Computed values

HSE06 run on Y2MoO6 (C2/c) finished: calculated energy gap = 3.4 eV
r2SCAN run on LaAg5 (P6/mmm) finished: E_form = -0.2 eV atom⁻¹
r2SCAN run on Sr2NiO3 (Immm) finished: r2SCAN high-frequency relative permittivity = 5.02
r2SCAN run on Li2O (P42/mnm) finished: bulk modulus B_0 = 71 GPa [lab value: Li2O (Fm-3m): bulk modulus 82 GPa (300 K, from elastic constants by inelastic neutron scattering)]
r2SCAN run on Ca3(PO4)2 (P21/c), (111) face finished: surface energy = 0.7 J/m^2
HSEsol run on Ag12PbMg5Ge6Se24 (P1) finished: total magnetic moment per atom = 0.0 Bohr magnetons per atom
r2SCAN run on NaCaBiWO6 (Pna21), (100) face finished: surface energy = 0.4 J/m^2
r2SCAN run on KBa6TaSi6F42 (R-3), (14-50) face finished: surface energy = 0.3 J/m^2
r2SCAN run on Ir4Si3As2Te3 (C2) finished: r2SCAN high-frequency relative permittivity = 17.68
r2SCAN+rVV10, without spin-orbit coupling, over all directions run on RbGaSe2 (C2/c) finished: effective mass of electrons = 0.90 m_e
r2SCAN run on Li7CuSi4O12 (P1) finished: total magnetic moment per atom = 0.0 Bohr magnetons per atom
PBEsol run on SrMgRuSi2 (P4/nmm) finished: ρ = 4.63 g/cc, energy relative to competing phases = 29 meV/atom, N(E_F) = 0.34 per eV per atom
r2SCAN+rVV10 run on GeSiS3 (Pc) finished: E_form = -0.5 eV atom⁻¹
the study of doping limits (r2SCAN, against HSE06's band edges) run on β-Si3N4 finished: n-type Fermi-level pinning position below the conduction band edge = 0.48 eV, E_pin(p-type) − E_VBM = -0.98 eV
r2SCAN run on NbGeAs (P4/nmm) finished: volume = 17 Å³/atom
r2SCAN run on BePtBr6 (Cm), (010) face finished: surface energy = 0.0 J/m^2
r2SCAN run on KLa2AuO5 (P4/mbm) finished: STH binding energy = 0.61 eV, position of the hole polaron level relative to the valence band edge = 1.48 eV
r2SCAN+rVV10 run on Ag2Mg7SnTe10 (P2), (011) face finished: surface energy = 0.5 J/m^2
r2SCAN run on Hf6TiN8 (Fm-3m), (100) face finished: ΔE_ads of undissociated H2 at the r²SCAN level = -0.18 eV
self-consistent phonons (a learned potential corrected by r2SCAN, on DFT's structure as the potential relaxed it when warm) run on Zr7RhInAl (P4/mmm), temperature: 300 finished: SCPH lowest static phonon frequency of the superlattice at 300 K with an interatomic potential corrected to the r2SCAN level = 20 1/cm, static frequency of the softest cell-doubling mode at 300 K (SCPH, r2SCAN-corrected potential) = 20 1/cm, static-limit frequency of the softest q = 0 optical phonon at 300 K from SCPH with a machine-learned force field corrected to r²SCAN = 44 1/cm, σ^A (300 K, SCPH, r²SCAN-corrected MLIP, incl. zero-point motion) = 0.17, SCPH volume V at T = 300 K with an interatomic potential corrected to the r2SCAN level = 21.02 Å³/atom, SCPH phonon free energy at 300 K using a machine-learned potential corrected to r2SCAN = -31.1 meV/atom
r2SCAN+U run on NiCr2O4 (Imma) finished: shear modulus μ = 63 GPa, E-modulus = 171 GPa
r2SCAN run on CsCuHfSe2S (Cmcm) finished: ρ = 6.13 g/cc, energy relative to competing phases = -3 meV/atom, atomisation energy per atom = 4.53 eV atom⁻¹
the study of a defect (r2SCAN, along one configuration coordinate) run on LiAl2VN4 (I-42m), C_N finished: Huang–Rhys parameter S of the defect center = 7.1
HSE06 run on BiCu2SbS4 (Pm) finished: calculated lowest direct bandgap = 0.95 eV